According to DFT-LDA, the MgO(001) surface (6.2 Å film) has a calculated band gap of 3.63 eV. In experiments on bulk MgO (rock salt, Fm-3m), the band gap is 7.83 eV. According to DFT (PBEsol), a neutral vacancy in rhombohedral Sb (32-atom cell) has a mean outward shift of the defect site's first shell of neighbours of -0.063 Å and a largest shift of a host atom of 0.204 Å. At the DFT (PBEsol) level, NiCu2 [Immm] shows a lattice constant a of 2.488 Å, a lattice constant b of 3.532 Å, a lattice constant c of 7.481 Å, a density of 9.385 g/cm³, a mean distance to the nearest neighbour of 2.480 Å and a shortest distance between two atoms of 2.476 Å. At the HSE06@PBE level, the NNbO(100) surface [I4$_1$md] (3.9 Å film) shows an electron affinity of 4.24 eV. At the DFT (PBE) level, PbS$_2$Sn [R$\bar{3}$m] shows a lattice constant a of 4.192 Å, a lattice constant c of 20.54 Å, a density of 6.216 g/cm³, a mean distance to the nearest neighbour of 2.948 Å and a shortest distance between two atoms of 2.932 Å. In the lab, PbS2Sn (teallite, Pnma) shows a density of 6.4 g/cm³. According to DFT-LDA, a neutral arsenic self-interstitial in Al$_4$As$_2$GaP$_3$ [Cm] (30-atom cell) (remark: doubtful) has a net spin moment of the cell of 0.000 μB and a largest spin moment on one atom of 0.000 μB. At the SCAN level, the GeO$_4$Sn(010) surface [Cmmm] (10.0 Å film) (remark: doubtful: it includes the strain energy of another functional's geometry) shows a surface energy of 1.40 J/m2. At the PBE+D3(BJ) level, a neutral Se interstitial in In4Se3S [P3m1] (32-atom cell) shows a largest shift of a host atom of 1.226 Å. At the DFT (PBEsol) level, GeNiRuSi [P2$_1$] shows a shortest distance between two atoms of 2.360 Å. At the r²SCAN+rVV10 level, the NbNiO$_4$(010) surface [P2/c] (10.9 Å film) shows a net moment of 0.17 μB/atom. At the DFT (PBEsol) level, the MnP-type GeNi(010) surface (6.9 Å film) shows a mean distance to the nearest neighbour of 2.315 Å, a distance between the film's outermost nuclei of 5.155 Å and a shortest distance between two atoms of 2.302 Å. According to DFT (PBE), the Al$_2$CoCu(110) surface [Cmme] (4.2 Å film) has a surface energy of 1.52 J/m2. At the SevenNet-0 (machine-learned potential) level, a silicon atom occupying a gallium lattice site (site 2 of 3) in AlGaSb$_2$ [Pm] (1 in 6) shows a substitution energy of 0.78 eV. According to DFT (PBEsol), chalcopyrite AgGaSe$_2$ [I$\bar{4}$2d] has a calculated smallest direct gap of 0.312 eV. When AgGaSe2 (I-42d) is measured, the band gap is 1.8 eV (chalcopyrite, 298 K). At the DFT (PBE) level, a lithium atom occupying a copper lattice site in Al$_5$CuW$_2$ [Cmmm] (under +1.6% of biaxial strain in the (110) plane, 1 in 4) shows a substitution energy of 0.21 eV. According to LAK, CuMg$_2$O$_4$Zn [Pmmm] (remark: doubtful: it includes the strain energy of another functional's geometry) has an energy of mixing from Mg3ZnO4 and Cu3ZnO4 in the Pmmm structure of 6.849 meV/atom.